Calculated properties

| Crystal | Space group | Method | Remark | Average volume per atom [Å3/atom] | measured |
|---|---|---|---|---|---|
| Ta2MoGa2 | P4/mbm, tetragonal | SG4 | - | 15.8 | - |
| CaAgAuGeS4 | C2, monoclinic | PET-OMAD-S (machine-learned potential) | - | 21.8 | - |
| CuAsSe2 | Pna21, orthorhombic | GGA-PBEsol | - | 22.0 | - |
| Pd2Sn | P-62m, hexagonal | r²SCAN | - | 17.0 | - |
| Hf2PtGe2 | C2/m | r²SCAN | - | 17.7 | - |
| TiNbMo5 | Fmm2 | GGA-PBEsol | - | 15.7 | - |
| RbKMnF6 | F-43m, cubic | HSE06 | - | 16.9 | - |
| Cu2In5GaP4S4 | I-42m, tetragonal | GGA-PBEsol | - | 22.3 | - |
| PbSnSTe | Cm, monoclinic | r2SCAN+rVV10 | - | 29.4 | - |
| LaY3Ni4O10 | Pm, monoclinic | HSE06 | - | 11.8 | - |
| CuIrRu8Ni6 | C2/m | HSE12 | - | 12.3 | - |
| MgYCu2 | Fm-3m, cubic | r2SCAN+D3(BJ)+SOC | - | 17.7 | - |
| AuPS2 | Pm, monoclinic | rev-vdW-DF2 | - | 21.9 | - |
| K3Ba6BiSb2O3 | C2/m, monoclinic | r²SCAN | - | 31.0 | - |
| MgCdTaPd9 | I4/mmm, tetragonal | r²SCAN | - | 15.5 | - |
| MgHg2Te3 | Imm2, orthorhombic | r²SCAN | - | 34.9 | - |
| Tl2MnSnTe4 | I-42m, tetragonal | r²SCAN | not the ground state | 33.4 | volume 31.72 Å³/atom (175 K, diffraction) |
| Hf2PSe | R3m | r²SCAN | - | 18.8 | - |
| CoCuCrS4 | P222 | r2SCAN+rVV10 | doubtful | 19.8 | - |
| Hf2FeCoNi5 | P-1, triclinic | MACE-MPA-0 (machine-learned potential) | - | 13.0 | - |
| Co2Ga2Sn | P-3m1, trigonal | r2SCAN+rVV10 | - | 14.6 | - |
| CaCu2GeSe4 | I-42m, tetragonal | GGA-PBEsol | - | 23.4 | - |
| zinc monoselenide | R-3m, rhombohedral | HSE06+D3 | - | 23.2 | ZnSe (F-43m): volume 22.76 Å³/atom (diffraction) |
| chalcopyrite AISe | - | PET-OMat-S+D3(BJ) (machine-learned potential) | - | 27.8 | volume 27.00 Å³/atom (diffraction) |
| Pd3In | Pm-3m | PET-OMat-S (machine-learned potential) | - | 16.4 | - |
| HfTiCu | I4mm, tetragonal | PET-OMat-S (machine-learned potential) | - | 17.1 | - |
| Ir3Rh | Pm-3m, cubic | GGA-PBEsol | - | 13.9 | - |
| CuInSn | P42/mmc | r²SCAN | - | 21.4 | - |
| Pb3CdSSe3 | Cm, monoclinic | HSE06 | - | 27.1 | - |
| AuAlSe2 | C2/m | PBEsol+D3(BJ) | - | 22.0 | - |
| ScZrRuIr | Imm2, orthorhombic | r²SCAN | - | 17.0 | - |
| Mg4GaSn5 | P4/mmm, tetragonal | GGA-PBEsol | - | 23.1 | - |